Calculated properties

Task: estimate the HSE06 with spin–orbit coupling result for holes in Sr2InTaO6 (I4/m).
Answer: thermopower S with 1e+18 carriers/cm³ at 300 K 779 uV/K, thermopower S with 1e+19 carriers/cm³ at 300 K 581 uV/K, thermopower S with 1e+20 carriers/cm³ at 300 K 383 uV/K and thermopower S with 1e+21 carriers/cm³ at 300 K 190 uV/K

Q: What does r²SCAN+U give for FFeMoO₄ (P4/nmm) (remark: has imaginary modes)?
A: The frequency of the most unstable phonon mode is -66 cm-1 and the phonon cut-off frequency ν_max is 986 cm-1.

Task: estimate the r²SCAN with spin–orbit coupling result for electrons in half-Heusler GeIrNb (remark: The undoped crystal's own electrons and holes change the coefficient by 10 μV/K or more up to 10¹⁸ per cm³ at 900 K, and the second set's often at heavier doping and lower temperature too. Those values hang on the gap, and on giving electrons and holes the same relaxation time. HSE06 gives these bands a gap of 1.27 eV).
Answer: maximum PF/τ at 600 K with a Seebeck coefficient of at least 100 μV/K in magnitude 19 ×10¹⁰ W/(m K² s) and maximum PF/τ at 900 K with a Seebeck coefficient of at least 100 μV/K in magnitude 41 ×10¹⁰ W/(m K² s)

Task: estimate the r²SCAN and r²SCAN+rVV10 result for Ir₂S₅Sn (P2/m).
Answer: high-frequency relative permittivity 10.1, ε_ionic 2.04, n 3.18, refractive index anisotropy (Δn) 0.505, sub-bandgap reflectance 0.272 and α_e 27.8 Å³ per formula unit

Task: estimate the r²SCAN+U result for As₂Co₂O₈Sr (P-1).
Answer: 1D u_rms(Sr) at 0 K 0.043 Å, 1D u_rms(Co) at 0 K 0.044 Å, 1D u_rms(As) at 0 K 0.036 Å and 1D u_rms(O) at 0 K 0.060 Å

Task: estimate the r2SCAN meta-GGA result for Cu2MgO4 (I41/a).
Answer: mean on-site interatomic force constant (IFC) for Cu 429 N/m, mean on-site interatomic force constant (IFC) for Mg 82 N/m and mean on-site interatomic force constant (IFC) for O 238 N/m

Q: What does r2SCAN meta-GGA give for maleevite (B₂BaO₈Si₂)?
A: The atomic volume is 11.7 A^3/atom.
In experiments on B2BaO8Si2 (Pnma), the volume is 11.57 Å³/atom (diffraction).

Task: estimate the r2SCAN meta-GGA result for AgHfS₄Y (Imma).
Answer: wavenumber of the most intense Raman band 349 cm-1, area % of the strongest Raman peak 26, scattering efficiency of the strongest Raman-active phonon 1200 ×10⁻⁹ per cm per sr, combined scattering efficiency of all Raman-active modes 4800 ×10⁻⁹ per cm per sr and average high-frequency dielectric constant ε_∞ 6.88

Q: What does r²SCAN+U give for NiCoRhO4 (P4122) (at 300 K)?
A: The median mean free path (MFP) of heat-conducting phonons is 110 nm, the v_median of heat-carrying phonons is 3.2 km s⁻¹ and the κ-weighted median phonon relaxation time is 29 ps.

Q: What does r²SCAN+rVV10 give for Ba(OH)I·4H₂O (P-1)?
A: The isochoric specific heat capacity (298 K) is 0.600 J g⁻¹ K⁻¹.

Q: What does r²SCAN with spin–orbit coupling give for electrons in Hg₂O₃Zn (Cmc2₁) (remark: The undoped crystal's own electrons and holes change the coefficient by 10 μV/K or more up to 10¹⁹ per cm³ at 300 K, up to 10²⁰ at 600 K and up to 10²⁰ at 900 K, and the second set's often at heavier doping and lower temperature too. Those values hang on the gap, and on giving electrons and holes the same relaxation time. r2SCAN usually makes a gap too narrow. HSE06 gives these bands a gap of 0.08 eV)?
A: The peak τ-scaled power factor σS²/τ at 300 K is 4.5 ×10¹⁰ W/(m K² s), the peak τ-scaled power factor σS²/τ at 600 K is 8.1 ×10¹⁰ W/(m K² s) and the peak τ-scaled power factor σS²/τ at 900 K is 12 ×10¹⁰ W/(m K² s).

Q: What does r²SCAN with spin–orbit coupling give for electrons in chalcopyrite AlAs₂In?
A: The thermopower S with 1e+18 carriers/cm³ at 900 K is -359 uV/K, the thermopower S with 1e+19 carriers/cm³ at 900 K is -193 uV/K and the thermopower S with 1e+20 carriers/cm³ at 900 K is -160 uV/K.

Q: What does r2SCAN meta-GGA give for perovskite LaO₃Tm?
A: The mean on-site interatomic force constant (IFC) for La is 183 N/m, the mean on-site interatomic force constant (IFC) for Tm is 268 N/m and the mean on-site interatomic force constant (IFC) for O is 146 N/m.

Q: What does r²SCAN with spin–orbit coupling give for electrons in MgC2S2O6F6 (R-3)?
A: The thermopower S with 1e+18 carriers/cm³ at 300 K is -521 uV/K, the thermopower S with 1e+19 carriers/cm³ at 300 K is -325 uV/K, the thermopower S with 1e+20 carriers/cm³ at 300 K is -141 uV/K and the thermopower S with 1e+21 carriers/cm³ at 300 K is -27 uV/K.

Task: estimate the r2SCAN meta-GGA result for defect chalcopyrite zinc gallium sulfide (at 300 kelvin).
Answer: cubic-to-harmonic force ratio in percent at classical thermal displacements 17, four-phonon percentage of the total scattering rate of heat-carrying phonons 7 and Wigner coherence term as a percentage of total κ_L 0.00

Task: estimate the HSE06 with spin–orbit coupling result for holes in Ag₂CdSSe₃Sn (Cm).
Answer: thermopower S with 1e+18 carriers/cm³ at 900 K 506 uV/K, thermopower S with 1e+19 carriers/cm³ at 900 K 490 uV/K, thermopower S with 1e+20 carriers/cm³ at 900 K 304 uV/K and thermopower S with 1e+21 carriers/cm³ at 900 K 151 uV/K

Q: What does HSE06 with spin–orbit coupling give for electrons in AsLiMo₂O₉ (Pmmn)?
A: The thermopower S with 1e+18 carriers/cm³ at 900 K is -771 uV/K, the thermopower S with 1e+19 carriers/cm³ at 900 K is -572 uV/K, the thermopower S with 1e+20 carriers/cm³ at 900 K is -374 uV/K and the thermopower S with 1e+21 carriers/cm³ at 900 K is -178 uV/K.

Task: estimate the r2SCAN meta-GGA result for AlFeRhTi (F-43m) (at 600 kelvin).
Answer: lattice thermal conductivity (k_L) 17 W/(m K), isotopically pure lattice thermal conductivity 18 W/(m K), κ_L at 100 nm grain size 13 W/(m K), phonon thermal diffusivity 5.6 mm²/s, C_V 3.08 MJ/(m³ K) and mode-heat-capacity-weighted average anharmonic linewidth as a percentage of frequency 0.51

Task: estimate the r²SCAN+rVV10 result for Ba₅Se₄Te (Immm) (at 300 kelvin).
Answer: upper cut-off frequency enclosing 50% of the integrated spectral thermal conductivity κ(ω) for 100 nm grains 57 cm-1 and upper cut-off frequency enclosing 90% of the integrated spectral thermal conductivity κ(ω) for 100 nm grains 93 cm-1

Task: estimate the r2SCAN meta-GGA result for AlFeS₇Tb₃ (P6₃) (at 300 kelvin).
Answer: κ_L ∥ a (within one 100 nm grain) 0.54 W/(m K), κ_L along b in a single 100 nm grain 0.54 W/(m K) and intragrain lattice thermal conductivity along c for a grain size of 100 nm 0.74 W/(m K)

Task: estimate the r²SCAN and HSE06 result for B₄CuO₁₀Tm₂ (P2₁/c).
Answer: static dielectric constant 9.9

Task: estimate the r2SCAN meta-GGA result for K₃NpO₆ (P2₁/c).
Answer: 1D u_rms(K) at 298 K 0.141 Å, 1D u_rms(Np) at 298 K 0.091 Å and 1D u_rms(O) at 298 K 0.128 Å

Task: estimate the HSE06 with spin–orbit coupling result for electrons in β-quartz silicon(IV) oxide.
Answer: thermopower S with 1e+18 carriers/cm³ at 600 K -500 uV/K, thermopower S with 1e+19 carriers/cm³ at 600 K -305 uV/K and thermopower S with 1e+20 carriers/cm³ at 600 K -129 uV/K

Q: What does r²SCAN+U give for BaFe4O7 (P63/m) (at 300 K)?
A: The cubic-to-harmonic force ratio in percent at classical thermal displacements is 18, the four-phonon percentage of the total scattering rate of heat-carrying phonons is 8 and the Wigner coherence term as a percentage of total κ_L is 10.